First-principles data

crystal; symmetry; case; measured; theory; remark; result
AgAlCr4S8; F-43m; -; -; DFT-PBE; -; atomic volume 18 Å³ per atom
Al4NiCoRu2; #166; -; -; DFT-PBEsol; -; DOS near E_F (about ±0.2 eV) 0.210 states/eV per atom
TlGaPAs; P3m1; -; -; DFT-PBEsol; -; "a-axis lattice constant 4.095 Å; unit-cell parameter c 6.835 Å; volumetric mass density 6.358 g/cc; mean distance to the closest neighbouring atom 2.489 Å; d_min(P–first shell) 2.460 Å; largest P–ligand distance in the first coordination shell 2.589 Å"
PbSi9; #119; -; -; GFN1-xTB (tight binding); -; "elastic modulus C33 109.9 GPa; elastic modulus C44 38.33 GPa"
L12 TiPd3; Pm-3m; -; -; PET-OMat-S (machine-learned potential); without LO-TO splitting; highest optical phonon frequency at Γ 205 cm-1
FeRuBi2O6; #146; (0001) biaxial strain, ε = -1.5%; -; DFT-PBEsol; -; calculated energy gap 0.0 eV
GaInN2; #156; uniaxial strain ε = +0.75% along [1-100]; In0.5Ga0.5N (alloy, wurtzite, P63mc): band gap = 1.75 eV (film, 295 K, optical absorption); HSE06@PBE; -; calculated min. direct gap 1.320 eV
cristobalite-type BPO4; I-4; on the lattice of BAsO4; -; DFT-PBEsol; -; "mean distance to the closest neighbouring atom 1.485 Å; ⟨d⟩ from the P site to its 4 NNs 1.541 Å"
CoMgO3; #148; -; -; DFT-HSE06; -; largest local spin magnetic moment μ_spin 0.654 μ_B
SnPb; #156; constrained to the PbGe lattice; -; DFT-PBEsol; -; "mean distance to the closest neighbouring atom 2.958 Å; mean first-shell distance ⟨R⟩ for the Sn site 2.940 Å"
TiZrPb2O6; #160; -; -; PW91; -; calculated min. direct gap 2.688 eV
Mo2SSe3; -; 2D slab; -; DFT-r2SCAN; -; lowest q = 0 optical phonon frequency ν_opt (minus sign if imaginary) 116.7 cm-1